DFT results

Compound & Symmetry & System & experiment & Method & Remark & Theoretical lowest direct band-gap energy E_dir [eV] \\
\hline
RbNaO & P4/nmm & - & - & LDA & - & 0.909 \\
Sr3HfSn2O9 & P4/mmm & - & - & HSE06 & - & 4.029 \\
cristobalite-type boron arsenate & - & +3% (001) biaxial strain & - & PBEsol & - & 4.758 \\
half-Heusler ZrCoBi & - & +3% (110) biaxial strain & - & r2SCAN & - & 1.562 \\
ordered WS1.5Te0.5 & Pmc21 & -2.4% axial strain in the [100] direction & - & HSE06@PBE & - & 1.647 \\
CdO & Fm-3m & - & smallest direct gap 2.3 eV (approximate) & rSCAN & doubtful: the gap is so narrow that the bands may be crossed or inverted & 1.491 \\
AlBN2 & P3m1 & - & - & GW (G₀W₀@PBE) & - & 6.460 \\
chalcopyrite zinc germanium arsenide & - & +3% (001) biaxial strain & unstrained ZnGeAs2 (I-42d): band gap 1.15 eV & r2SCAN & - & 0.243 \\
ordered Ga1.5Al0.5S3 & R3 & - & - & PBEsol & - & 1.280 \\
Cd6S2SeTe3 & Cm & biaxially strained by +2% in the (001) plane, cell otherwise fixed & - & HSE06@PBE & - & 1.283 \\
ordered Cd0.5Zn0.5Se0.5Te0.5 & R3m & -1.2% (10-10) biaxial strain & - & HSE06+D3(BJ)-ATM & - & 1.547 \\
Na6SiWO8 & P2 & - & - & r2SCAN0 & - & 5.573 \\
ordered In0.5Al1.5O3 & R3 & +0.8% (0001) biaxial strain & - & PBE & - & 3.710 \\
Na2CO3 (sodium carbonate) & C2/m & - & - & HSE06@PBE & - & 6.043 \\
Sb3As5O12 & P1 & - & - & r2SCAN+D3(BJ) & - & 3.734 \\
ZnGeCSe & I212121 & +1.5% (100) biaxial strain & - & r2SCAN & - & 1.052 \\
ordered Al0.5Ga0.5P0.5As0.5 & Pmc21 & under 1.5 GPa pressure & - & PBE+D3(BJ) & - & 1.378 \\
WO3 & Pm-3m & -1.2% uniaxial strain along [111] & unstrained WO3 (P21/c): smallest direct gap 3.5 eV (direct optical gap, photoelectrochemical) & GW (G₀W₀@PBEsol) & - & 2.240 \\
Hf3SnO8 & P-43m & - & - & LDA & - & 4.085 \\
ordered MoSe1.75S0.25 & - & atomically thin sheet, biaxial strain ε∥ = +2% & - & HSE06@PBE & - & 1.849 \\
4H-SiC & P63mc & -1% uniaxial strain along [11-20] & unstrained SiC (cubic, F-43m): smallest direct gap 6.0 eV (300 K) & HSE03 & - & 4.102 \\
LiMgAs & F-43m & +1.5% axial strain in the [001] direction & - & HSE06@PBE & - & 2.272 \\
ordered ScTa0.5Nb0.5O4 & P2 & sheared by +2.25% between the [010] and [100] axes & - & LDA & - & 3.572 \\
GeSe (germanium selenide) & - & atomically thin sheet & - & WC & - & 1.107 \\
GeSiP2 & R3m & - & - & rev-vdW-DF2 & - & 1.529 \\
ordered In0.75Ga0.25Te0.5Se0.5 & - & atomically thin sheet, +2% in-plane uniaxial strain perpendicular to the shortest lattice vector & - & HSE06 & - & 2.029 \\
CdSnO2 & P4mm & in the MgSnO2 lattice & - & HSE06@PBE & - & 1.543 \\
ordered ZnGa0.5In1.5O4 & R-3m & - & - & PBEsol & - & 1.408 \\
ScSbSe2Te & R3m & - & - & HSE06 & - & 1.466 \\
PbTiO2S & P4/mmm & - & - & PBE & - & 0.327 \\
In4Ga3P3Sb4 & Cm & under 1.5 GPa pressure & - & PBEsol & doubtful: the gap is so narrow that the bands may be crossed or inverted & 0.049 \\
cubic zinc sulfide & - & - & band gap 3.6 eV (sphalerite, at Γ) & HSE06@PBE & - & 3.418 \\